[N12-SX] ZnMoO4 (P2/c), Ge substituting for Mo, 1 in 4: theoretical widest band gap in the vicinity of the Fermi level = 2.404 eV, theoretical HOMO-LUMO gap = 2.404 eV, total spin moment ms of the cell = 2 Bohr magnetons, largest on-site spin moment = 0.753 Bohr magnetons [experiment: undoped ZnMoO4 (P2/c): band gap = 3.17 eV (powder, diffuse reflectance)]
[GGA-PBEsol] MoTi2Ge2Si4 (C222, no. 21), Sn atom occupying a Ge lattice site, 1 in 8: mean density of states in a window of roughly ±0.4 eV centred on EF = 0.335 states/eV per atom
[r²SCAN] V-Pd-Cu compound VPd6Cu2 (C2/m, no. 12) (remark: doubtful: it includes the strain energy of another functional's geometry): enthalpy of formation = -0.15 eV/atom
[r²SCAN] CoPd2Ni (R3m), (11-20) surface, 4.0 Å film: work function = 4.47 eV
[SevenNet-0 (machine-learned potential)] V3CrRh20 (Fmm2): enthalpy of formation = -0.19 eV/atom
[GGA-PBEsol] V-Zn compound V8Zn (I4/mmm, no. 139), neutral vanadium vacancy (next to 12 V and 2 Zn), 27-atom cell: mean density of states in a window of roughly ±0.4 eV centred on EF = 1.309 states/eV per atom
[r²SCAN] Ta-Co compound TaCo2 (Fd-3m, no. 227), Hf atom occupying a Ta lattice site, 1 in 8 (remark: doubtful): total spin moment ms of the cell = 23.75 Bohr magnetons
[MVS] InGa3Al2N6 (indium gallium aluminum nitride) (P31m, no. 157): hole effective mass mh* harmonically averaged over directions = 0.563 m₀
[r²SCAN] Al2SiS (I-42d, no. 122), Se atom occupying a S lattice site, 6.25% Se: theoretical widest band gap in the vicinity of the Fermi level = 1.417 eV, theoretical HOMO-LUMO gap = 1.417 eV
[HSE] Sr3TiFe2O9 (strontium titanium iron oxide) (P-3m1, no. 164), neutral Sr vacancy (site 2 of 2), 45-atom cell, from the pure elements (remark: doubtful: it includes the strain energy of another functional's geometry): E_form = 9.35 eV
[HSE03] Ir-Ga compound Ir2Ga9 (Pc, no. 7), Ge atom occupying a Ga lattice site (site 4 of 9), 1 in 36: mean density of states in a window of roughly ±0.4 eV centred on EF = 0.187 states/eV per atom
[r²SCAN] PtSn3S6Se2 (P3m1, no. 156), neutral antisite Pt on the S sublattice (site 2 of 6), 36-atom cell, from the pure elements (remark: doubtful: it includes the strain energy of another functional's geometry): E_form = 1.26 eV
[SevenNet-l3i5 (machine-learned potential)] anti-CdI2-type Ti2O, N atom occupying an O lattice site, 1 in 9: substitutional energy = 2.15 eV
[r²SCAN] Pt-Ni compound Pt2Ni5 (C2/m, no. 12): average volume per atom = 12.1 Å³ per atom
[v2-sregTM] Ni5SiSe2 (I4/mmm, no. 139), 2D slab, 3 layers: mean density of states in a window of roughly ±0.2 eV centred on EF = 0.560 states/eV per atom
[OFR2] Ga4PAs3 (Pm, no. 6), Te atom occupying an As lattice site (site 5 of 6), 1 in 12 (remark: doubtful: it includes the strain energy of another functional's geometry): substitutional energy = 1.22 eV
[HSE] SnTiSSe3, 2D slab (remark: doubtful): work function = 6.08 eV
[DFT-LDA] Ti2GaC MAX phase (P63/mmc), In substituting for Ti, 1 in 16 (remark: doubtful: it includes the strain energy of another functional's geometry): substitutional energy = 3.55 eV
[vdW-DF2] kotoite-type Mn3B2O6 (remark: not the ground state): largest on-site spin moment = 4.506 Bohr magnetons
[BLYP] Co-Ni compound CoNi5 (P4/mmm, no. 123): net magnetic moment μ = 0.78 μ_B/atom
[SevenNet-0 (machine-learned potential)] MgGa5O8 (magnesium gallium oxide) (F-43m, no. 216): K0 = 155 GPa
[DFT-LDA] 2H-WS2, Zr atom occupying a W lattice site, 1 in 8 (remark: doubtful: it includes the strain energy of another functional's geometry): substitutional energy = -0.32 eV
[optB88-vdW] BaAs2P (C2/m, no. 12), Si atom occupying a P lattice site, 1 in 8 (remark: doubtful: it includes the strain energy of another functional's geometry): substitutional energy = 0.74 eV
[r²SCAN] Sc-Mo-Cr compound ScMoCr4 (F-43m, no. 216): cell parameter a = 6.889 Å
[vdW-DF3-opt2] Sc-Ru-Ni compound Sc3Ru2Ni (P4/mmm, no. 123), (110) surface, 9.0 Å film (remark: doubtful: it includes the strain energy of another functional's geometry): surface energy = 2.09 J m-2
[Stillinger-Weber (force field)] HgZnCd4S3Te3 (Cm, no. 8): average volume per atom = 28.1 Å³ per atom
[HSE] Al2SSe2 (Imm2, no. 44), (100) surface, 11.4 Å film: ionization potential (IP) = 7.00 eV
[r2SCAN+rVV10] SnAt2 (P6_3mc, no. 186), 2D slab, 2 layers: theoretical direct gap Eg,dir = 1.735 eV
[HSE] Rb-Na-Bi compound RbNa2Bi (Pmmn, no. 59), (100) surface, 10.9 Å film: average distance from each atom to its closest neighbor = 3.296 Å, vertical distance between the film's topmost and bottommost nuclei = 8.392 Å, minimum interatomic distance = 3.072 Å
[OFR2] Sc6Ge2PTe3 (C2/m), neutral Sc vacancy (site 1 of 2), 36-atom cell: mean density of states in a window of roughly ±0.4 eV centred on EF = 0.249 states/eV per atom
[r2SCAN+D3(BJ)-ATM] rocksalt ZrN, O atom occupying a N lattice site, 1 in 27: mean density of states in a window of roughly ±0.4 eV centred on EF = 0.319 states/eV per atom
[r2SCAN+D3(BJ)-ATM] Ag3AuS2 (silver gold sulfide) (Ibam, no. 72), (010) surface, 6.3 Å film: theoretical E_gap = 2.07 eV